Simulation summary

formula; space group; system; method; result; measured
GaSeBr; Pnma; -; r²SCAN+rVV10; CBM effective mass 0.31 mₑ; -
VMo7; Im-3m; -; DFT (r2SCAN); calculated band gap Eg 0.00 eV; -
Ga2I3; R-3; -; r²SCAN, of the electrons alone, at long wavelengths; "birefringence Δn 0.145; index of refraction 2.274"; -
GeTe; Pmc21; -; r²SCAN+D4; average volume per atom 28.1 Å3/atom; GeTe (Fm-3m): volume 27.27 Å³/atom (diffraction)
CsBeBr3; R3m; -; hybrid DFT (HSE06); calculated band gap Eg 5.59 eV; -
Zr2Si3; Pmmn; -; DFT (r2SCAN); formation enthalpy -0.78 eV per atom; -
K2CuP; Cmcm; -; an optimally tuned hybrid (PBE-based); "optimally tuned αSR 24.4 %; second central moment of the Wannier function used in the tuning procedure 3.57 Å²"; -
Li2In3; P4/mmm; wavelength: 532, thickness: 10; DFT (PBEsol); "minimum plasma frequency over polarization directions 5.63 eV; median-to-maximum ratio of the plasma frequencies along the three principal axes 1; reflectance R at λ = 532 nm 85 %; −Re(ε)/Im(ε) at a wavelength of 532 nm 2.21; CIELAB lightness 94; a* value 0.00"; -